Simulation summary

## beta-quartz SiO₂, +2% (112̄0) biaxial strain
HSE06@PBE results
computed smallest direct gap: 7.553 eV
measured: unstrained SiO2 (P42/mnm): optical gap 8.75 eV (single crystal, 290 K, optical absorption threshold)

## sinoite (Si₂N₂O), +3.6% (010) biaxial strain
MACE-MPA-0 (machine-learned potential) results
energy relative to the unstrained cell: 34.17 meV/atom
mean in-plane stress, positive in tension: 12.21 GPa

## Bi₂Se₃, two-dimensional structure, in-plane strain: +3.2%, biaxial
DFT-PBEsol results
mean distance to the nearest neighbour: 2.775 Å
height between the outermost atoms: 5.903 Å
shortest distance from Bi to its first shell of neighbours: 2.699 Å
longest distance from Bi to its first shell of neighbours: 3.182 Å

## hexagonal CoSi [P6₃/mmc]
DFT-PBEsol results
volume: 12 Å³/atom

## tetragonal CdHgSe₂ [P4̄m2]
DFT (LDA) results
bulk modulus: 58 GPa

## GeSe, two-dimensional structure
DFT-PBEsol results
mean distance to the nearest neighbour: 2.504 Å
height between the outermost atoms: 2.643 Å
lattice constant a: 3.944 Å
lattice constant b: 4.069 Å
mean distance from the Se site to its 3 nearest neighbours: 2.613 Å

## HfWSe₄, two-dimensional structure
PBEsol+SOC results
remark: doubtful
density of states within about 0.2 eV of the Fermi level: 0.497 states/eV per atom

## hexagonal Ni₂SnBi [P6̄m2], external pressure of 8 GPa
DFT-r2SCAN results
density of states within about 0.4 eV of the Fermi level: 0.479 states/eV per atom

## rhombohedral SbFeO₃ [R3c], FM ordering
DFT-r2SCAN results
net moment: 0.9 μB/atom

## Li6NBi [P-6m2]
SCAN results
density of states within about 0.2 eV of the Fermi level: 0.033 states/eV per atom

## cubic IrP₃ [Im3̄], in the IrAs₃ lattice
DFT-PBEsol results
remark: doubtful: the gap is so narrow that the bands may be inverted
hole mass (harmonic mean over directions): 0.059 m_e

## trigonal GaAlBi₂ [P3m1], in the GaAlSb₂ lattice
PBE+D3 results
remark: without LO-TO splitting
top optical phonon: 322 cm-1

## tetragonal VMoN₂ [P4/mmm]
RPBE results
remark: doubtful: it includes the strain energy of another functional's geometry
energy of formation: -0.5 eV/atom

## 3C-SiC [F4̄3m]
PET-OMAD-S (machine-learned potential) results
energy relative to the R3m structure: -2.13 meV/atom

## LiNiVO4 [Imma]
DFT-r2SCAN results
net moment: 0.0 μB/atom

## tetragonal Ti₂Ag [I4/mmm], ε_[110] = -1.5%, uniaxial
DFT (LDA) results
lowest optical phonon at the zone centre (negative if imaginary): 129.1 cm⁻¹